Benchmark for C7H7BrN2O (P21)

Volume. Calculations give 10.41 Å³/atom with r2SCAN+rVV10. Experiment gives 10.89 Å³/atom (150 K, diffraction).